How well do first-principles methods describe Cs3As (P63cm)?

Lattice constant a
- calculated, PBE: 11.06 Å
- calculated, PBEsol: 10.64 Å
- calculated, r2SCAN: 10.85 Å
- calculated, vdW-DF2: 11.29 Å
- calculated, rev-vdW-DF2: 10.73 Å
- calculated, revTPSS: 10.88 Å
- calculated, BLYP: 11.52 Å
- calculated, HSE06: 10.95 Å
- calculated, optB88-vdW: 10.73 Å
- calculated, PBE0: 10.94 Å
- calculated, BEEF-vdW: 11.26 Å
- calculated, LDA: 10.33 Å
- calculated, LAK: 10.94 Å
- calculated, r²SCAN+rVV10: 10.65 Å
- lab: 10.783 Å (293 K, diffraction)

Volume
- calculated, PBE: 50.4 Å³/atom
- calculated, PBE+D3: 46.82 Å³/atom
- calculated, PBEsol: 45.16 Å³/atom
- calculated, r²SCANh: 47.75 Å³/atom
- calculated, SCAN: 47.42 Å³/atom
- calculated, revPBE+D3: 48.15 Å³/atom
- calculated, r²SCAN+D3: 46.18 Å³/atom
- calculated, PBE0: 48.73 Å³/atom
- calculated, HSE06: 48.87 Å³/atom
- calculated, HSEsol: 45.47 Å³/atom
- calculated, r2SCAN: 47.81 Å³/atom
- calculated, LDA: 41.73 Å³/atom
- calculated, B3LYP: 53.26 Å³/atom
- calculated, rVV10: 47.44 Å³/atom
- lab: 46.77 Å³/atom (293 K, diffraction)

Lattice constant c
- calculated, BLYP: 11.75 Å
- calculated, RPBE: 11.75 Å
- calculated, HSE06: 11.3 Å
- calculated, PBEsol: 11.06 Å
- calculated, MS2: 11.22 Å
- calculated, LDA: 10.84 Å
- calculated, r2SCAN: 11.25 Å
- calculated, PBE0: 11.28 Å
- calculated, HSEsol: 11.07 Å
- calculated, r²SCAN0: 11.21 Å
- calculated, PBE: 11.41 Å
- calculated, SCAN: 11.22 Å
- calculated, revPBE+D3: 11.26 Å
- calculated, rev-vdW-DF2: 11.16 Å
- lab: 11.147 Å (293 K, diffraction)